With DFT (PBEsol), we obtain for SnIn2 (space group Fm-3m) a volume of 30.0 Å³ per atom. With PET-MAD-S 1.6 (machine-learned potential), we obtain for delta′-NbN (space group P63/mmc) (-1.2% biaxial strain in the (0001) plane) a volume of 10.5 Å³ per atom. In the lab, unstrained NbN (P63/mmc) shows a volume of 10.55 Å³/atom (diffraction). Calculations on zinc-blende GaAs (space group F-43m) (+1.2% uniaxial strain along [110]) with GFN1-xTB (tight binding) yield a volume of 24.2 Å³ per atom. As measured, unstrained GaAs (F-43m) has a volume of 22.59 Å³/atom (diffraction). Calculations on gamma TiAl (uniaxial strain ∥ [110]: -1.6%) with DFT (PBEsol) yield a volume of 15.7 Å³ per atom. Calculations on zinc-blende ZnS with DFT (PBEsol) yield a volume of 19.3 Å³ per atom. As measured, ZnS (F-43m) has a volume of 19.09 Å³/atom (diffraction). With Tersoff (force field), we obtain for zinc-blende ZnO (uniaxial strain ∥ [111]: -1.5%) a volume of 11.7 Å³ per atom. Measurements on unstrained ZnO (P63mc) find a volume of 11.90 Å³/atom (293 K, diffraction). Calculations on InBAs2 (space group R3m) with PET-OMAD-S (machine-learned potential) yield a volume of 20.3 Å³ per atom. With DFT (r2SCAN), we obtain for TiTaAl2 (space group P4/mmm) a volume of 16.3 Å³ per atom.